W2MoGeSi5 in Cm
functional: SevenNet-0 (machine-learned potential)
shear modulus (Hill average): 59.22 GPa
Young's modulus (Hill average): 161.9 GPa
Poisson's ratio (Hill average): 0.367
longitudinal speed of sound in a polycrystal: 5.617 km/s
transverse speed of sound in a polycrystal: 2.573 km/s
elastic Debye temperature: 358.6 K

wurtzite magnesium telluride, +1% (0001) biaxial strain
functional: r2SCAN
electron effective mass: 0.19 m_e

Ba2TiMnO6 in P4/mmm
functional: TPSS
remark: not the ground state
largest spin moment on one atom: 2.496 μB

Co2CS in Pmn2_1
functional: PET-OMat-S (machine-learned potential)
remark: without LO-TO splitting
highest zone-center phonon: 636 cm-1

Cu2InGaO4 in P-3m1
functional: WC
theoretical smallest direct gap: 0.894 eV

PtNi3GeSi3 in Pm, +1.5% uniaxial strain along [001]
functional: PBE
longest distance from Ge to its first shell of neighbours: 2.527 Å
mean transverse strain: -0.478 %

La2Co2O3Se2 in I4/mmm, no spin
functional: r2SCAN
remark: doubtful
density of states within about 0.2 eV of the Fermi level: 0.296 states/eV per atom

Ag2TaNbO6 in R-3, lattice parameters set to Na2TaNbO6 values
functional: HSE06@PBE
theoretical smallest direct gap: 3.582 eV

Sb2POF in P4/nmm
functional: PBEsol
theoretical band gap: 0.00 eV

hcp iridium in P6_3/mmc, (11-20) in-plane biaxial strain of +3%, no out-of-plane cell relaxation
functional: PBE
density of states within about 0.2 eV of the Fermi level: 1.353 states/eV per atom
energy relative to the unstrained cell: 61.34 meV/atom
mean in-plane stress, positive in tension: 20.62 GPa

Se (elemental selenium) in P3_121
functional: LDA
volume: 22.9 Å³/atom
expt.: volume 26.10 Å³/atom (diffraction)

InSbTe3 in Immm, at 4 GPa
functional: PBE
lattice constant a: 4.294 Å
lattice constant b: 6.133 Å
lattice constant c: 22.45 Å
density: 6.959 g/cm³
mean distance to the nearest neighbour: 3.021 Å

CrMoN2 in P-3m1, P-3m1 order with 62% unlike pairs
functional: SevenNet-l3i5 (machine-learned potential)
remark: doubtful: the cells may differ in a second way, such as a distortion that only some of them made, so their differences needn't come from the stated change
bulk modulus: 307 GPa

TiTaSi4 in F222, +2% (010) biaxial strain
functional: PBEsol
density of states within about 0.2 eV of the Fermi level: 0.278 states/eV per atom
energy relative to the unstrained cell: 16.27 meV/atom
mean in-plane stress, positive in tension: 9.047 GPa

Nb2MoWS8, sheet, +1% biaxial strain in its plane
functional: PBE
work function: 5.85 eV

Co3CdN in Pm-3m
functional: PBE
magnetic moment: 0.64 μB/atom

In4AlAs5 in R3m
functional: PBE
volume: 28.3 Å³/atom

MgCdW2O8 in P2
functional: r2SCAN
remark: doubtful
electron effective mass: 2.59 m_e

Os2B3C in Pmn2_1, at a pressure of 12 GPa
functional: r2SCAN
theoretical band gap: 0.00 eV

AuCu7In4 in P-3m1
functional: r2SCAN
formation energy: 0.03 eV/atom

simple cubic elemental antimony
functional: PBEsol
mean Fermi velocity: 16.20 10⁵ m/s
shear modulus (Hill average): 25.76 GPa
Young's modulus (Hill average): 68.17 GPa
elastic constant C11: 157.0 GPa
elastic constant C12: 17.94 GPa
elastic constant C44: 11.26 GPa
expt.: Sb (A7, R-3m): shear modulus 20.7 GPa; Sb (R-3m): Young's modulus 77.9 GPa (298 K)

ScInN2 in P4/mmm
functional: GW (G0W0@PBE)
theoretical band gap: 0.77 eV

InGe2SbS5, sheet
functional: PBEsol
electron effective mass: 0.22 m_e

WMoSi4 in P2, -1.6% biaxial strain in the (001) plane
functional: PBEsol
energy relative to the unstrained cell: 11.72 meV/atom
mean in-plane stress, positive in tension: -8.937 GPa